Calculations on InO₄P (space group No. 152) with r²SCAN yield a volume of 13.7 Å³/atom. Measurements on InO4P (Cmcm) find a volume of 11.75 Å³/atom (diffraction). With HSE06@PBE, we obtain for a sheet of Bi₂S₃ (+6% uniaxial strain along a shortest lattice vector, other dimensions held) an electron affinity χ of 5.59 eV. Calculations on Al₂NiRh (space group No. 123) with DFT-LDA yield a formation energy of -0.88 eV/atom. With SevenNet-0+D3(BJ) (machine-learned potential), we obtain for SnGeHf2O8 (space group Cmm2) a G_VRH of 94.20 GPa, a VRH Young's modulus of 244.1 GPa, a Hill-averaged Poisson ratio of 0.296, a longitudinal sound velocity v_l (polycrystalline) of 6.389 km/s, a transverse sound velocity v_t of the polycrystalline aggregate of 3.441 km/s and a Debye temperature (elastic) of 502.9 K. With revPBE, we obtain for HfO₆PbSr₂ (space group No. 225) a volume of 15.2 Å³/atom. Calculations on Cd₂SnTe₃ (space group No. 139) with DFT-LDA yield a volume of 27.2 Å³/atom. Calculations on Fe2Ga3Al3 (space group P2/m) (+1.5% biaxial strain in the (001) plane) with GGA-PBE yield a volume of 16.3 Å³/atom. With PET-OMat-S+D3(BJ) (machine-learned potential), we obtain for O₃TiV (space group No. 161) a volume of 10.7 Å³/atom. With DFT-LDA, we obtain for PbSb₂Si (space group No. 160) a volume of 33.3 Å³/atom. Calculations on BAlN2 (space group P-4m2) (-0.5% biaxial strain in the (001) plane) with DFT-LDA (remark: doubtful) yield a reciprocal of the direction-averaged inverse hole effective mass of 0.752 mₑ. Calculations on NaYZr2O6 (space group Amm2) with PBE0 yield a calculated lowest direct bandgap of 6.093 eV. With SevenNet-0 (machine-learned potential), we obtain for AlCuV₂ (space group No. 156) a lowest optical phonon frequency at Γ (imaginary shown as negative) of 54.27 cm^-1. Calculations on InO₃Y (space group No. 155) with MACE-MPA-0+D3(BJ) (machine-learned potential) yield a lowest optical phonon frequency at Γ (imaginary shown as negative) of 127.4 cm^-1. Calculations on Al₂B₂N₃P (space group No. 187) with rev-vdW-DF2 yield a volume of 15.2 Å³/atom. With Stillinger-Weber (force field), we obtain for S₃Te₂Zn₅ (space group No. 160) a C44 of 27.66 GPa, a Hill-averaged Poisson ratio of 0.338, a longitudinal sound velocity v_l (polycrystalline) of 5.614 km/s, a transverse sound velocity v_t of the polycrystalline aggregate of 2.775 km/s and a Debye temperature (elastic) of 324.0 K. Calculations on B2 ScAl (space group Pm-3m) (on the lattice of ScPt) with PET-OMAD-S (machine-learned potential) yield a G_VRH of 55.61 GPa, a VRH Young's modulus of 140.9 GPa, a C11 of 124.8 GPa, a C12 of 88.67 GPa, a C44 of 112.7 GPa and a Hill-averaged Poisson ratio of 0.267. With GGA-PBEsol, we obtain for CrN₃NbTi (space group No. 156) (-1% biaxial strain in the (0001) plane) a unit-cell edge length a of 2.974 Å, a unit-cell edge length c of 7.299 Å, a calculated density of 6.971 g/cm3, an average nearest-neighbor distance of 2.079 Å, a shortest N nearest-neighbour distance of 2.043 Å and a d_max from N to its first coordination shell of 2.185 Å. With GGA-PBE, we obtain for a sheet of SeTeW (+2.4% biaxial strain in its plane) (remark: doubtful) an electron affinity χ of 4.26 eV. Calculations on Ta₄W₃ (space group No. 166) with PET-OMat-S (machine-learned potential) yield a volume of 17.8 Å³/atom. With PBE0@PBE, we obtain for AgBMgO₃ (space group No. 194) a calculated lowest direct bandgap of 3.889 eV. Calculations on TeMoO6 (space group P4/mmm) (at 3 GPa) with MS2 (remark: doubtful: the average over energy may be far from the value at the Fermi level itself, and can even change the other way) yield a N(E) within ~0.2 eV of E_F of 0.054 states/eV per atom. Calculations on θ-NTa (space group No. 187) (+1.2% uniaxial strain along [0001]) with GGA-PBEsol yield a lowest optical phonon frequency at Γ (imaginary shown as negative) of 519.0 cm^-1. With SCAN, we obtain for BInNSb (space group No. 156) (on the lattice of InBNAs) a N(E) within ~0.2 eV of E_F of 0.087 states/eV per atom. With GGA-PBEsol, we obtain for AgLi₃ (space group No. 225) (+2.4% biaxial strain in the (001) plane) a volume of 16.2 Å³/atom.